1. Hf2SbAsBi2 in P4mm, #99: optB88-vdW theoretical band gap Eg 0.00 eV
2. periclase (magnesium monoxide), under uniaxial strain of +1.6% in the [110] direction, other dimensions fixed: PBE0 theoretical band gap Eg 7.01 eV [lab value: unstrained MgO (Fm-3m): band gap 7.8 eV]
3. Mg4Al in Immm, #71: DFT-HSE06 theoretical band gap Eg 0.00 eV
4. Cu2CdSnTe4 in I-42m, +2.25% uniaxial strain along [100]: WC theoretical band gap Eg 0.00 eV
5. Sc2InN3 in C2/m, #12: DFT-HSE06 theoretical band gap Eg 1.94 eV
6. Zr2FeZn in P4/mmm, #123: DFT-HSE06 theoretical band gap Eg 0.00 eV
7. Al6P2AsSb3 in P3m1, #156, ε_biax = +3% in the (11-20) plane, all other strains zero: vdW-DF3-opt2 (remark: doubtful: the gap is so narrow that the bands may be crossed or inverted) theoretical band gap Eg 0.12 eV
8. BaCu2S2 in I41/amd, #141, (001) in-plane biaxial strain of -3%: HSE03 theoretical band gap Eg 2.41 eV [lab value: unstrained BaCu2S2 (α, Pnma): band gap 2.3 eV]
9. SiSe2F5 in C2/m, #12, shear strain of +2.25% between the [100] and [010] directions: HSE06+D3(BJ) theoretical band gap Eg 0.00 eV
10. Ba2SrCaSe4 in Cmmm, #65: GW (G₀W₀@HSE06) theoretical band gap Eg 3.49 eV
11. rock-salt ZnO in Fm-3m: N12-SX theoretical band gap Eg 2.73 eV [lab value: ZnO (hexagonal): band gap 3.3 eV (298 K, direct, approximate)]
12. Al3P2As in P-4m2, #115: DFT-PBEsol theoretical band gap Eg 1.20 eV
13. TaMo2N in C2/m: DFT-HSE06 theoretical band gap Eg 0.00 eV
14. NiCu4 in I4/m, #87: HSE03 theoretical band gap Eg 0.00 eV [lab value: Cu0.8Ni0.2 (alloy): band gap 0 eV (metallic, no gap)]
15. full-Heusler FeCo2Ga, [111] axis strained uniaxially by -0.75%: rSCAN theoretical band gap Eg 0.00 eV [lab value: unstrained FeCo2Ga (Fm-3m): band gap 0 eV (metallic, no gap)]
16. carborundum (SiC) in Imm2, #44: HISS theoretical band gap Eg 1.71 eV [lab value: SiC (phase not stated): band gap 2.3 eV (298 K, one of two polymorphs)]
17. BeMn3Se4 in R3m, #160: PBEsol+DMFT (remark: not the ground state) theoretical band gap Eg 2.23 eV
18. Li3TaSe2Te2 in Cmm2, +1.5% uniaxial strain along [010]: DFT-HSE06 theoretical band gap Eg 2.79 eV
19. P4SeTe5 in C2/m: DFT-r2SCAN theoretical band gap Eg 0.00 eV
20. Na2TlPSe4 in I-42m, #121, pressurized to 4 GPa: HSE12s theoretical band gap Eg 2.64 eV
21. IrIn6 in P4/mmm, #123, (001) in-plane biaxial strain of -3%: mBEEF theoretical band gap Eg 0.00 eV
22. MgHg4Se2Te3 in R3m, #160: AM05 theoretical band gap Eg 0.00 eV
23. Ti3VAl2N2 in P3m1, #156: DFT-HSE06 theoretical band gap Eg 0.00 eV
24. MgTa2Sn in P4/mmm, #123, keeping the MgZr2Sn lattice: HSE12s theoretical band gap Eg 0.00 eV
25. Zr2SnPtTe8 in P3m1, #156: HSE06+D3(BJ) theoretical band gap Eg 0.00 eV
26. PtCu in P4/nmm: optB88-vdW theoretical band gap Eg 0.00 eV
27. MgPb4TeS3Se in Cm, #8: DFT-HSE06 theoretical band gap Eg 1.16 eV
28. RbMgH2F in P4/mmm, #123: CAM-B3LYP theoretical band gap Eg 6.90 eV
29. ZrReS2Te2 in P3m1, #156: rev-vdW-DF2 theoretical band gap Eg 0.00 eV
30. InGa2As3 in P63mc, #186, keeping the InGa2P3 lattice: DFT-HSE06 theoretical band gap Eg 1.25 eV
31. rutile vanadium(IV) oxide: PBEsol+U theoretical band gap Eg 0.00 eV [lab value: VO2 (phase not stated): band gap 0.67 eV (semiconducting state, below transition)]
32. MoRhCu4 in F-43m: HISS theoretical band gap Eg 0.00 eV